| compound | symmetry | theory | room-temperature resistivity [uOhm cm] | measured |
|---|---|---|---|---|
| B2 RuAl | Pm-3m | r2SCAN | 6.9 | resistivity = 14.3 μΩ cm (polycrystal, 300 K, van der Pauw) |